Task: estimate the r²SCAN result for Ir2Al [Pnma].
Answer: cell volume per atom 13.8 A^3/atom

Q: What does r²SCAN+D4 give for Y4N3 [R-3m]?
A: The cell volume per atom is 17.2 A^3/atom.

Task: estimate the HSE result for ZrSi53 [F-43m].
Answer: cell volume per atom 20.4 A^3/atom

Q: What does r²SCAN give for Mn5Fe5Ga2 [Cm]?
A: The cell volume per atom is 12.9 A^3/atom.

Task: estimate the GGA-PBEsol result for Ce3AlN [Pm-3m].
Answer: cell volume per atom 22.0 A^3/atom

Q: What does r²SCAN give for MoAs [P-6m2]?
A: The cell volume per atom is 16.1 A^3/atom.

Q: What does r²SCAN give for RbGdPdO3 [C2/m]?
A: The cell volume per atom is 15.9 A^3/atom.

Q: What does r²SCAN give for ScIn28Ga3O48 [P-1]?
A: The cell volume per atom is 12.8 A^3/atom.

Task: estimate the r²SCAN result for Hf5Sn2 [R-3m].
Answer: cell volume per atom 21.7 A^3/atom

Task: estimate the r²SCAN result for Co7Ge8WTe8 [P1].
Answer: cell volume per atom 18.4 A^3/atom

Task: estimate the r²SCAN result for Ba16CrGe16Si15 [R3].
Answer: cell volume per atom 26.8 A^3/atom

Q: What does r²SCAN give for ZrSnO4 [P2/c]?
A: The cell volume per atom is 12.2 A^3/atom.

Q: What does r²SCAN+rVV10 give for EuNi2Sb2 [I4/mmm]?
A: The cell volume per atom is 20.2 A^3/atom.

Task: estimate the r²SCAN result for Lu2TlC [P63/mmc].
Answer: cell volume per atom 21.0 A^3/atom

As measured, Li2SnSe3 (Cc) has a volume of 25.08 Å³/atom (173 K, diffraction).
Q: What does r²SCAN+rVV10 give for Li2SnSe3 [Cc]?
A: The cell volume per atom is 25.3 A^3/atom.

Task: estimate the r²SCAN+rVV10 result for RhSbAs [P21/c].
Answer: cell volume per atom 19.6 A^3/atom

Task: estimate the HSE result for Ca23Ge4AsO32 [P1].
Answer: cell volume per atom 13.9 A^3/atom

Task: estimate the r²SCAN result for Fe2Co3Si [Cmmm].
Answer: cell volume per atom 11.1 A^3/atom

Q: What does r²SCAN give for Pd3Au2Bi [P4/mmm]?
A: The cell volume per atom is 17.5 A^3/atom.

Q: What does r²SCAN+rVV10 give for alpha-GaGeTe?
A: The cell volume per atom is 27.8 A^3/atom.

Experiment gives KBaFeO3 (Cmce) a volume of 17.81 Å³/atom (diffraction).
Q: What does r²SCAN+U give for KBaFeO3 [Cmce]?
A: The cell volume per atom is 17.9 A^3/atom.

Task: estimate the r²SCAN+rVV10 result for NaGeSbTe3 [P3m1].
Answer: cell volume per atom 29.6 A^3/atom

In the lab, ZnAl2S4 (Fd-3m) shows a volume of 17.88 Å³/atom (diffraction).
Q: What does r²SCAN give for ZnAl2S4 [I-4]?
A: The cell volume per atom is 20.9 A^3/atom.

Task: estimate the r²SCAN result for CoSn3 [Cmce].
Answer: cell volume per atom 21.1 A^3/atom

Q: What does HSEsol give for Ge4TeSe3 [Pmn21]?
A: The cell volume per atom is 23.4 A^3/atom.

When Ca5Si2N6 (C2/m) is measured, the volume is 14.34 Å³/atom (293 K, diffraction).
Q: What does r²SCAN+rVV10 give for Ca5Si2N6 [C2/c]?
A: The cell volume per atom is 14.1 A^3/atom.

Task: estimate the r²SCAN result for NiCu5 [Cmmm].
Answer: cell volume per atom 11.2 A^3/atom

Task: estimate the GGA-PBEsol result for NbMo2O6 [P42/mnm].
Answer: cell volume per atom 11.2 A^3/atom

Q: What does HSE give for Ba2SrTeO6 [R-3]?
A: The cell volume per atom is 15.8 A^3/atom.

Q: What does r²SCAN give for Sr3Ga2O6 [R3]?
A: The cell volume per atom is 16.3 A^3/atom.

Task: estimate the r²SCAN+rVV10 result for Bi2In3S7 [C2/m].
Answer: cell volume per atom 24.6 A^3/atom

Task: estimate the r²SCAN result for Zr2Fe3Ni4 [C2/m].
Answer: cell volume per atom 13.3 A^3/atom